Simulation summary

According to DFT-HSE06, rhombohedral CdNi2Sr (R-3m) has an energy of formation of -0.03 eV/atom.
According to DFT-r2SCAN, Ga2CdO4 spinel has a volume of 11.4 Å³/atom.
At the r2SCAN+SOC level, hexagonal Al2Cu3La (P6/mmm) shows a volume of 16.8 Å³/atom.
At the DFT-r2SCAN level, orthorhombic PtSrO3 (Imma) (+1% equibiaxial strain in (100)) shows an energy relative to the unstrained cell of 2.500 meV/atom and a mean in-plane stress, positive in tension of 3.166 GPa.
At the DFT-PBEsol level, K2TlTaSe4 (I-42m) (-3.6% biaxial strain in the (001) plane, other dimensions held) (remark: without LO-TO splitting) shows a top optical phonon of 272 cm-1.
At the DFT-r2SCAN level, cubic perovskite CsMgCl3 (Pm-3m) shows a volume of 26.0 Å³/atom.
According to PET-MAD-S 1.6 (machine-learned potential), YHf2N3 (I4/mmm) has a volume of 12.6 Å³/atom.
When unstrained Bi2Se2Te (rhombohedral tetradymite-type, R-3m) is measured, the highest zone-centre phonon is 159 cm⁻¹ (300 K, polarised micro-Raman). According to DFT (LDA), skippenite (Bi2Se2Te) (R-3m) (-0.75% equibiaxial strain in (0001)) (remark: without LO-TO splitting) has a top optical phonon of 170 cm-1.
According to HSE06+BSE, tetragonal Li7O2I3 (I4/mmm) has a binding energy of the lowest direct exciton of 0.412 eV, an energy of the lowest bright exciton of 5.023 eV and a refractive index at 589 nm with excitons of 2.218.
According to PET-MAD-S 1.6 (machine-learned potential), tetragonal Na2KAsS4 (I-42m) has an energy of formation of -0.99 eV/atom.
According to SevenNet-l3i5 (machine-learned potential), rhombohedral NbScSr2O6 (R-3) has a volume of 13.6 Å³/atom.
At the DFT-PBEsol level, orthorhombic PtMgH4 (Immm) (remark: without LO-TO splitting) shows a top optical phonon of 2089 cm-1.